[PET-OMat-S (machine-learned potential)] WMoNa₄O₈ (F4̄3m): mean atomic volume = 14.1 Å3/atom
[r2SCAN meta-GGA] PdAsSe (P2₁3): mean atomic volume = 19.3 Å3/atom [measured: volume 18.87 Å³/atom (diffraction)]
[GFN1-xTB (tight binding)] Ga₃Al₃AsP₅ (Cm): mean atomic volume = 22.0 Å3/atom
[MACE-MPA-0 (machine-learned potential)] Pb₃SSe₂ (Immm): mean atomic volume = 29.2 Å3/atom
[DFT (PBE)] TiHfN (Cmmm): mean atomic volume = 14.0 Å3/atom
[DFT-LDA] PdPtS₄ (P2/m): mean atomic volume = 16.2 Å3/atom
[PET-OMAD-S+D3(BJ) (machine-learned potential)] ordered Hf₀.₇₅Zr₀.₂₅Se₂ (P2/m): mean atomic volume = 22.5 Å3/atom
[rev-vdW-DF2] ordered GeSe₀.₅Te₀.₅ (P2₁/m): mean atomic volume = 25.6 Å3/atom
[r2SCAN meta-GGA] elemental iron (Fm3̄m) (remark: doubtful): mean atomic volume = 9.9 Å3/atom [measured: volume 11.58 Å³/atom (diffraction)]
[PBE+D3(BJ)] BiSb₅Se₃Te₆ (Cm): mean atomic volume = 30.0 Å3/atom
[MACE-MPA-0 (machine-learned potential)] B20 chromium monosilicide: mean atomic volume = 12.5 Å3/atom [measured: volume 12.33 Å³/atom (diffraction)]
[MACE-MPA-0 (machine-learned potential)] RhMnP₄ (P2/m): mean atomic volume = 14.0 Å3/atom
[PET-MAD-S 1.6 (machine-learned potential)] TaW (Cmmm): mean atomic volume = 16.9 Å3/atom
[PBE+D3(BJ)] LiBiBr4 (C2/m): mean atomic volume = 29.7 Å3/atom
[SevenNet-0 (machine-learned potential)] ordered In₀.₈Ga₀.₂As (Imm2): mean atomic volume = 28.4 Å3/atom
[MACE-MPA-0 (machine-learned potential)] chromium tetraboride (Immm): mean atomic volume = 7.5 Å3/atom [measured: volume 7.45 Å³/atom (diffraction)]